Simulation summary

compound	symmetry	system	functional	result	experiment
Al1 Cl6 Na1 Rb2	Fm$\bar{3}$m, No. 225	-	HSE06 hybrid DFT	computed lowest direct bandgap 5.622 eV; optical transition energy (median) 11.71 eV	-
Bi1 Cu1 O1 Se1	P4/nmm, No. 129	ε$_{biax}$ = -1.5% in the (001) plane	r²SCAN0	computed lowest direct bandgap 2.566 eV	-
As1 Br1 Ca1 Mg1	P4/nmm, No. 129	-	optB88-vdW	computed lowest direct bandgap 1.679 eV	-
epsilon-indium monoselenide	-	-	r²SCANh	computed lowest direct bandgap 1.294 eV	band gap 1.31 eV (4 K, near-band-edge photoluminescence peak)